Computed values

Task: estimate the r2SCAN meta-GGA result for orthorhombic C1 Cd2 O4 [Pnma].
Answer: K0 79 GPa

Task: estimate the r²SCAN, with the LDA for the positron result for monoclinic Ag7 F4 Pd1 [P2/m].
Answer: defect-free positron lifetime τ_bulk 134 ps

Task: estimate the r2SCAN meta-GGA result for La3Pd2 [R-3].
Answer: shear modulus of elasticity 5 GPa and modulus of elasticity 16 GPa

Task: estimate the r²SCAN+rVV10 result for Cu6Sn2SiS9 [C2].
Answer: magnetization M 0.0 μB per atom

Q: What does r2SCAN meta-GGA give for cubic perovskite CsHgF3 [Pm-3m]?
A: The K0 is 60 GPa.

In experiments on V2O5 (orthorhombic Pmmn), the optical gap is 2.08 eV (powder, 300 K, UV-vis diffuse reflectance).
Q: What does r²SCANh give for zeta-vanadia?
A: The calculated band gap is 2.6 eV.

Q: What does r2SCAN meta-GGA give for the (110) surface of Co4ZnAl3 [Im-3m] (no spin)?
A: The surface formation energy is 2.5 J m-2.

Q: What does r2SCAN meta-GGA give for tetragonal Ga1 O6 Pd2 [P42/mnm]?
A: The magnetization M is 0.1 μB per atom.